crystal, symmetry, case, functional, remark, result, measured
Sn₈Pd₄₀OsY₇, "I4/mmm, #139", no spin, r²SCAN, -, E_f -0.6 eV/atom, -
Ga₅Y₃O₁₂(110), "Ia3̄d, #230", -, r²SCAN, -, energy of adsorption of N₂ (r²SCAN meta-GGA) -0.29 eV, -
Sc2IrCd, Pmmm, -, r²SCAN, -, magnetization M 0.0 μ_B/atom, -
V₂Sr₃O₈(011̄8), "R3̄m, #166", -, r²SCAN, -, E_surf 0.8 J m-2, -
WBa₂O₅, "Pnma, #62", -, r²SCAN, -, high-frequency dielectric constant ε_∞ (r2SCAN) 4.22, -
Mg(ClO3)2·2H2O, P21/c, -, "r2SCAN+U, scaled to measurement", -, Mn²⁺ emission energy (r2SCAN+U) 1.73 eV, -
Ca2Co3O8, C2/m, -, GGA-PBEsol, -, E_f -1.7 eV/atom, -
Bi17In6AsO36, P1, -, r2SCANh, -, magnetization M 0.0 μ_B/atom, -
Ni₆NbZr, "P4/mmm, #123", -, r²SCAN, -, modulus of elasticity in shear 47 GPa; Young's modulus of elasticity 132 GPa, -
Li₄As₂O₇, "P1̄, #2", -, HSE, -, E_f -1.9 eV/atom, -
Ti2C, Fd-3m, (100) surface, r²SCAN, "on (100), with the saddle 0.30 eV below the gas", r2SCAN activation energy for H₂O dissociation from the gas phase 0.00 eV, -
Ta₂CuO₆, "P4₂/mnm, #136", -, r²SCAN, -, V/N 11 Å³ per atom, -
chalcopyrite AlAgSe₂, -, -, HSE, -, computed bandgap 2.3 eV, band gap 2.55 eV
OsY₁₁F₃₆, "P1, #1", -, r²SCAN, -, magnetization M 0.0 μ_B/atom, -
Laves phase Ni₃Ti₂Si, -, -, r²SCAN, -, E_f -0.6 eV/atom, -
Al₅Pt₂Ba, "Immm, #71", -, r²SCAN, -, compression modulus 76 GPa, -
Pd₄GeSb(013), "Pnma, #62", -, r²SCAN, -, work function φ 4.6 eV, -
TiLaN₂, "Pmmn, #59", -, r²SCAN, -, modulus of elasticity in shear 86 GPa; Young's modulus of elasticity 221 GPa, -
TaZrN, "P4/nmm, #129", -, r²SCAN, -, "direction-averaged CLTE at 300 K (full QHA with r2SCAN) 5.5 ppm/°C; proportion of the positive part of the thermal expansion coefficient α at 300 K cancelled by phonons with Grüneisen parameter γ < 0, from the r2SCAN functional 0.00 %", -
Ga₂₀La₁₂O₄₇S(11̄1), "P1, #1", -, r²SCAN, -, E_surf 1.1 J m-2, -
GaPd₂Gd, "Pnma, #62", -, r²SCAN, -, E_f -0.9 eV/atom, -
Cd4TeSe2S, I-42m, -, HSE, -, computed direct gap E_g^dir 1.56 eV; computed band gap including spin-orbit coupling 1.42 eV, -
MgLa₃O, "Pm3̄m, #221", -, r2SCAN+rVV10, -, V/N 27 Å³ per atom, -
CaPd2P2, I4/mmm, (110) surface, r2SCAN+rVV10, -, work function φ 3.9 eV, -